Simulation summary

We ran PET-MAD-S 1.6 (machine-learned potential) on ordered Mo1.5W1.5Ge (No. 148) (2/2 superlattice) and found that its polycrystalline shear modulus in the Voigt-Reuss-Hill approximation is 123.6 GPa, its Hill Young's modulus EH is 311.8 GPa, its VRH Poisson's ratio is 0.262, its polycrystalline longitudinal elastic wave velocity vl is 5.329 km s⁻¹, its S-wave velocity of the polycrystalline material is 3.027 km s⁻¹ and its elastic Debye temperature θD is 404.8 K. When AgH4Li3Se4 (No. 3) is calculated with rSCAN, the average electron effective mass is 0.38 m0. When InGa3PNAs2 (Pmm2) (1 + 1 superlattice) is calculated with GGA-PBEsol, the electronic density of states near the Fermi level (within about 0.4 eV) is 0.094 states/eV per atom. We ran PET-MAD-S 1.6 (machine-learned potential) on a sheet of HISeZr (remark: doubtful: it includes the strain energy of another functional's geometry) and found that its E_form is -1.15 eV per atom. We ran HSEsol on a sheet of GaSe (two layers, parallel, Se over Se) and found that its E_vac − E_CBM is 3.73 eV. When MgNbFeCo (P4/nmm) (1 + 1 superlattice) is calculated with GGA-PBEsol, the E_form is -0.04 eV per atom. When InO3Sb (No. 161) is calculated with HSE (remark: doubtful), the E_form is -1.43 eV per atom. We ran LAK on a sheet of CaClSTl (bilayer, parallel stacking, Tl over Cl) and found that its computed Eg (direct) is 1.487 eV. We ran GGA-PBEsol on Fe2Ni2V (No. 12) (remark: not the ground state; doubtful) and found that its net magnetization is 0.76 μ_B/atom. When GaGeScTe (No. 10) (1/1 superlattice) is calculated with DFT-LDA (remark: doubtful: it includes the strain energy of another functional's geometry), the E_form is -0.46 eV per atom. We ran MACE-MPA-0 (machine-learned potential) on Hf2TaNbCr8 (P-4m2) (1 + 1 superlattice) and found that its average volume per atom is 14.6 Å3/atom. When FeGe3Mn2 (No. 65) is calculated with r²SCAN, the computed band gap is 0.00 eV. When AgCo2 (No. 139) is calculated with GGA-PBEsol, the average volume per atom is 12.6 Å3/atom. We ran r²SCAN on CuRu4 (No. 12) and found that its ρ is 11.65 g/cc, its mean NN distance is 2.618 Å, its lattice parameter a is 8.837 Å, its unit-cell edge length b is 2.674 Å, its c lattice constant is 6.478 Å and its ∠(a, c) of the conventional cell is 119.4 degrees. When AmI6La (No. 174) (1/1 superlattice) is calculated with HISS, the largest on-site spin moment is 5.965 μB. We ran GGA-PBEsol on GeSi3 (I-42d) and found that its computed band gap is 0.44 eV. When Ag5Au5Pt2 (No. 47) (1/1 superlattice) is calculated with r²SCAN, the electronic density of states near the Fermi level (within about 0.4 eV) is 0.343 states/eV per atom. When titanium(IV) sulfide (No. 122) is calculated with r²SCAN, the average volume per atom is 25.8 Å3/atom. Measurements on TiS2 (C2/m) find a volume of 39.12 Å³/atom (diffraction). We ran PET-OMAD-S (machine-learned potential) on Cd6LaY (No. 129) (2/2 superlattice) and found that its E_form is -0.28 eV per atom. We ran GGA-PBEsol on AlCo2Cu2GaRu2 (No. 99) (1/1 superlattice) and found that its electronic density of states near the Fermi level (within about 0.4 eV) is 1.089 states/eV per atom, its DOS spin polarization near EF is -34.47 % and its largest on-site spin moment is 1.086 μB. We ran rev-vdW-DF2 on a sheet of PbAt2 (two layers, parallel, At over a deeper At) and found that its E_vac − E_CBM is 4.16 eV. When FeMnMoV4W (No. 6) (2/2 superlattice) is calculated with r²SCAN (remark: doubtful: the cells may be in different spin or electronic states, so their differences needn't come from the stated change), the average volume per atom is 13.6 Å3/atom. We ran GGA-PBEsol on Eu2FHLi2Te2 (No. 11) (2/2 superlattice) and found that its elastic Debye temperature θD is 253.3 K. We ran r²SCAN on AuLa2LiO2S2 (No. 115) and found that its E_form is -2.46 eV per atom. When Ag2AlLaPb (No. 107) (1/1 superlattice) is calculated with PET-OMat-S (machine-learned potential), the polycrystalline shear modulus in the Voigt-Reuss-Hill approximation is 24.42 GPa, the Hill Young's modulus EH is 64.84 GPa, the highest zone-center phonon frequency of the computed cell is 271.8 cm^-1, the VRH Poisson's ratio is 0.328, the polycrystalline longitudinal elastic wave velocity vl is 3.426 km s⁻¹ and the S-wave velocity of the polycrystalline material is 1.734 km s⁻¹. We ran r²SCAN on WC-type ruthenium monoboride and found that its electronic density of states near the Fermi level (within about 0.4 eV) is 0.284 states/eV per atom. We ran GGA-PBEsol on O2SiSnSr6 (No. 123) (1/1 superlattice) and found that its average volume per atom is 25.6 Å3/atom. We ran SevenNet-0 (machine-learned potential) on CoFeHf2Ni2Zr2 (No. 38) (1/1 superlattice) and found that its polycrystalline shear modulus in the Voigt-Reuss-Hill approximation is 17.86 GPa, its Hill Young's modulus EH is 51.43 GPa, its VRH Poisson's ratio is 0.439, its polycrystalline longitudinal elastic wave velocity vl is 4.108 km s⁻¹, its S-wave velocity of the polycrystalline material is 1.350 km s⁻¹ and its elastic Debye temperature θD is 180.3 K. We ran DFT-LDA on In2N (P63mc) and found that its electronic density of states near the Fermi level (within about 0.4 eV) is 0.265 states/eV per atom. We ran DFT-LDA on Ag3In (No. 139) and found that its electronic density of states near the Fermi level (within about 0.4 eV) is 0.288 states/eV per atom. We ran r²SCAN on fergusonite YNbO4 (C2/c) (remark: doubtful) and found that its average electron effective mass is 1.61 m0. When Au2In2Sb (No. 164) is calculated with AM05, the electronic density of states near the Fermi level (within about 0.4 eV) is 0.400 states/eV per atom.